{"compound": "Ag8S", "space_group": "F-43m, no. 216", "method": "GFN1-xTB (tight binding)", "energy per atom referenced to the Immm structure [meV atom⁻¹]": 107.8}
{"compound": "alpha-Ta", "system": "at 10 GPa", "expt.": "Ta (Im-3m) at ambient pressure: plasma energy = 7.2 eV (295 K, Drude fit)", "method": "AM05", "D(E) averaged from about 0.2 eV below to about 0.2 eV above EF [states/eV per atom]": 1.235, "average Fermi velocity [10⁵ m/s]": 6.508, "direction-averaged Drude plasma frequency [eV]": 9.547, "(ρλ)_avg over directions [10⁻¹⁶ Ω m²]": 3.967}
{"compound": "Sc4YN5", "space_group": "C2/m, no. 12", "system": "-3% biaxial strain in the (010) plane", "method": "PET-OMAD-S (machine-learned potential)", "atomic volume [A^3/atom]": 11.3}
{"compound": "SnPdNi2", "space_group": "Fm-3m, no. 225", "method": "DFT-PBE", "atomic volume [A^3/atom]": 14.2}
{"compound": "HfTiPb2O6", "space_group": "Amm2, no. 38", "method": "DFT-PBEsol", "mean nearest-neighbour distance [Å]": 2.041, "unit-cell parameter a [Å]": 4.018, "b lattice parameter [Å]": 7.986}
{"compound": "LaTaO4", "space_group": "I-4m2", "method": "HSE06@PBE", "computed energy gap [eV]": 4.18}
{"compound": "SnSiO4", "space_group": "Cmmm, no. 65", "method": "LDA+U", "Debye temperature from elastic constants [K]": 711.6}
{"compound": "Cd2Pt2RuCr", "space_group": "R3m, no. 160", "method": "RPBE", "remark": "doubtful: it includes the strain energy of another functional's geometry", "E_form [eV/atom]": 0.26}
{"compound": "GaInS2", "space_group": "P-3m1, no. 164", "method": "optB88-vdW", "lowest Γ-point phonon frequency excluding acoustic modes (imaginary reported as negative) [cm-1]": 20.04}
{"compound": "RuTiO3", "space_group": "R3c, no. 161", "method": "DFT (r2SCAN)", "electron band mass [m0]": 1.44}
{"compound": "GaIn2N3", "space_group": "P-3m1", "system": "on the lattice of AlIn2N3", "method": "DFT-PBE", "elastic modulus C33 [GPa]": 403.1, "elastic modulus C44 [GPa]": 106.3, "Poisson's ratio (Hill)": 0.282, "longitudinal wave speed cL in a polycrystal [km s⁻¹]": 6.478, "transverse acoustic velocity vT in polycrystalline form [km s⁻¹]": 3.569, "Debye temperature from elastic constants [K]": 524.8}
{"compound": "MoWS2Te2", "space_group": "P3m1, no. 156", "method": "GW (G0W0@PBE)", "computed Eg^dir [eV]": 1.696}
{"compound": "Pb4MgS3Se2", "space_group": "Cm, no. 8", "system": "+1.5% shear strain between [001] and [010]", "method": "DFT (r2SCAN)", "mean nearest-neighbour distance [Å]": 2.787, "min. S–1NN distance [Å]": 2.626, "longest S–neighbour distance in the first coordination sphere [Å]": 3.167}
{"compound": "MnTb2Sb2", "space_group": "Cmcm, no. 63", "method": "DFT-PBE", "E_form [eV/atom]": -0.71}
{"compound": "Ni5Fe2", "space_group": "R-3m, no. 166", "system": "+0.75% biaxial strain in the (11-20) plane", "method": "DFT-PBEsol", "lattice constant c [Å]": 42.85, "ρ_calc [g/cc]": 8.981, "mean nearest-neighbour distance [Å]": 2.445, "min. Fe–1NN distance [Å]": 2.445, "longest Fe–neighbour distance in the first coordination sphere [Å]": 2.594, "ε⊥ (normal to the (11-20) plane) [%]": -0.558}
{"compound": "MoW", "space_group": "Cmmm, no. 65", "system": "+1.6% uniaxial strain along [001], other dimensions held", "method": "DFT-PBEsol", "D(E) averaged from about 0.2 eV below to about 0.2 eV above EF [states/eV per atom]": 0.556, "average Fermi velocity [10⁵ m/s]": 7.513}
{"compound": "BiLi3", "space_group": "P63/mmc, no. 194", "method": "vdW-DF2", "lowest Γ-point phonon frequency excluding acoustic modes (imaginary reported as negative) [cm-1]": 42.10}
{"compound": "Sc2SnTe4", "system": "two-dimensional (2D) nanosheet", "method": "DFT-PBE", "unit-cell parameter a [Å]": 4.256, "mean nearest-neighbour distance [Å]": 2.971, "distance between the outermost atomic planes [Å]": 10.68}
{"compound": "Ni9Pt2Co", "space_group": "P4/mmm, no. 123", "method": "PET-OMat-S (machine-learned potential)", "lowest Γ-point phonon frequency excluding acoustic modes (imaginary reported as negative) [cm-1]": 83.07}
{"compound": "Nb3I8", "system": "sheet", "method": "DFT (LDA)", "work function Φ [eV]": 4.40}
{"compound": "ZnHgSeTe", "space_group": "P3m1, no. 156", "system": "+1.5% biaxial strain in the (11-20) plane", "method": "DFT-PBEsol", "atomic volume [A^3/atom]": 28.8}
{"compound": "FeNiSb", "space_group": "F-43m, no. 216", "method": "DFT-PBEsol", "remark": "not the ground state", "E_form [eV/atom]": 0.05}
{"compound": "CdI2-type MgI2", "system": "+3.38% shear strain between [1-100] and [11-20]", "method": "DFT (LDA)", "computed Eg^dir [eV]": 3.565}
{"compound": "Ta4Co7Cu", "space_group": "C2/m", "system": "-0.5% biaxial strain in the (100) plane", "method": "DFT-PBEsol", "unit-cell parameter a [Å]": 8.146, "b lattice parameter [Å]": 4.717, "lattice constant c [Å]": 8.161, "ρ_calc [g/cc]": 13.49, "mean nearest-neighbour distance [Å]": 2.475, "min. Cu–1NN distance [Å]": 2.353}
{"compound": "Mn2RbKF6", "space_group": "Fm-3m, no. 225", "system": "+0.75% biaxial strain in the (001) plane", "method": "DFT-PBE", "maximum atom-resolved spin moment [μB]": 4.407, "elastic strain energy [meV atom⁻¹]": 0.448, "average of the two in-plane principal stresses (tension taken as positive) [GPa]": 0.842}
{"compound": "WS3", "space_group": "P6/mmm, no. 191", "system": "at 4 GPa", "method": "SevenNet-0 (machine-learned potential)", "atomic volume [A^3/atom]": 25.6}
{"compound": "NiPd2ZrGe4", "space_group": "Pm, no. 6", "method": "DFT (r2SCAN)", "remark": "doubtful: it relaxed to a cell whose proportions differ from the given one's by over 8%", "atomic volume [A^3/atom]": 16.8}
{"compound": "Ga3P2As", "space_group": "P3m1, no. 156", "system": "+4.5% shear strain between [11-20] and [0001]", "method": "GFN1-xTB (tight binding)", "elastic strain energy [meV atom⁻¹]": 4.558, "shearing stress (τ) [GPa]": 1.421}
{"compound": "ZrAl3-type Pd3In", "space_group": "I4/mmm", "system": "started as I4/mmm (form 1)", "method": "DFT-PBEsol", "bulk modulus K [GPa]": 173}
{"compound": "MoSeTe", "system": "two-dimensional (2D) nanosheet", "method": "DFT-PBEsol", "ionization potential [eV]": 5.04}
{"compound": "SnTiS4", "system": "two-dimensional (2D) nanosheet", "method": "DFT (LDA)", "work function Φ [eV]": 6.39}
{"compound": "BP", "system": "sheet", "method": "HSE06@PBE", "ionization potential [eV]": 5.34}